Computed values

Crystal; Space group; Case; Method; Atomic volume [Å³/atom]; expt.
Cd3AlGa2Sb3Te3; Cm; -; DFT-r2SCAN; 31.9; -
NbAl2; P6/mmm; -; DFT-PBEsol; 16.0; -
Y2ScAg; P4mm; -; DFT-PBEsol; 25.3; -
Mg2CaBN3; P63/mmc; -1.5% biaxial strain in the (0001) plane; HSE12; 13.9; -
Ba2MgO3; P-3m1; -; MACE-MPA-0 (machine-learned potential); 17.5; -
RbHg2InSe4; I222; -; DFT-PBEsol; 31.2; -
Mg4SnGeO8; F-43m; -; r²SCAN+D3(BJ)-ATM; 10.6; -
Ti3Ru; Cmcm; -; optB88-vdW; 15.5; -
CaAuGe; P-6m2; -; DFT-PBEsol; 20.8; CaAuGe (Pnma): volume = 20.76 Å³/atom (diffraction)
B2 PdCu; -; -; SOGGA; 12.9; volume = 13.34 Å³/atom (diffraction)
WAg; P4/nmm; -; DFT-r2SCAN; 16.8; -
EuSb2O4I; P4/mmm; -; DFT-HSE06; 17.5; -